## GaBr (Cmcm)
HSE06 results
computed least direct gap: 2.02 eV

## GaSiAsSe (No. 160)
r²SCAN+rVV10 results
computed least direct gap: 1.72 eV

## WO3 (P21/c)
r²SCAN+U results
computed least direct gap: 2.32 eV
computed band gap with spin-orbit coupling: 2.29 eV
measured: WO3 (monoclinic): band gap 2.6 eV (approximate value); WO3 (monoclinic, P21/c): band gap 2.8 eV

## VO(SO4) (oxovanadium(IV) sulfate) (No. 75)
r²SCAN+U results
computed least direct gap: 2.20 eV

## MgHgSb4 (F222)
HSE06 results
computed least direct gap: 0.69 eV

## GaAlTeO6 (No. 113)
HSE06 results
computed least direct gap: 3.77 eV
computed band gap with spin-orbit coupling: 3.77 eV
density: 5.94 g/cm³
energy above competing phases: 4 meV/atom

## wurtzite cadmium(II) telluride (No. 186)
HSE06 results
computed least direct gap: 1.55 eV
measured: CdTe (P63mc): band gap 1.47 eV (film, UV-Vis absorption)

## CsCuGeSe3 (No. 90)
HSE06 results
computed least direct gap: 2.21 eV
density: 4.18 g/cm³
energy above competing phases: 23 meV/atom

## SrCaMg4BiSb3 (No. 156)
HSE06 results
computed least direct gap: 1.89 eV

## IrBO3 (R-3c)
r²SCAN results
computed least direct gap: 2.14 eV

## La4Nd2O9 (No. 12)
HSE06 results
remark: 4f levels left out
computed least direct gap: 5.13 eV

## Rb4KTlCd2Ga2Se8 (No. 4)
HSE06 results
computed least direct gap: 3.12 eV
density: 4.21 g/cm³
energy above competing phases: 11 meV/atom

## delafossite copper(I) ferrite (No. 166)
r²SCAN+U results
computed least direct gap: 1.04 eV

## SiC3 (No. 186)
HSE06 results
computed least direct gap: 2.24 eV

## CdZn2Ge3As2P4 (I-42d)
HSE06 results
computed least direct gap: 1.58 eV

## Th3Ni3Sb4 (No. 220)
HSE06 results
computed least direct gap: 1.19 eV
computed band gap with spin-orbit coupling: 0.90 eV

## LiHf4TiCo5Sb4Te2 (No. 156)
HSE06 results
computed least direct gap: 0.65 eV

## fischesserite (Ag3AuSe2)
HSE06 results
computed least direct gap: 0.82 eV
density: 8.76 g/cm³
energy above competing phases: -5 meV/atom
measured: band gap 0.9 eV (powder, diffuse reflectance), density 9.05 g/cm³ (fischesserite, calculated from X-ray cell)

## TlPd2Se3 (No. 164)
HSE06 results
computed least direct gap: 0.45 eV

## AgZn2InS4 (No. 82)
HSE06 results
computed least direct gap: 2.10 eV
density: 4.51 g/cm³
energy above competing phases: 13 meV/atom

## γ-tellurium(IV) oxide (No. 19)
HSE06 results
computed least direct gap: 4.47 eV
measured: TeO2 (alpha-TeO2 (paratellurite), P41212): smallest direct gap 3.79 eV (powder, diffuse reflectance spectroscopy)

## N2S4O2 (P-1)
HSE06 results
computed least direct gap: 3.28 eV

## BiTiSbO6 (No. 149)
vdW-DF-cx results
computed least direct gap: 1.76 eV

## AcN (P63mc)
HSE06 results
computed least direct gap: 1.56 eV
computed band gap with spin-orbit coupling: 0.84 eV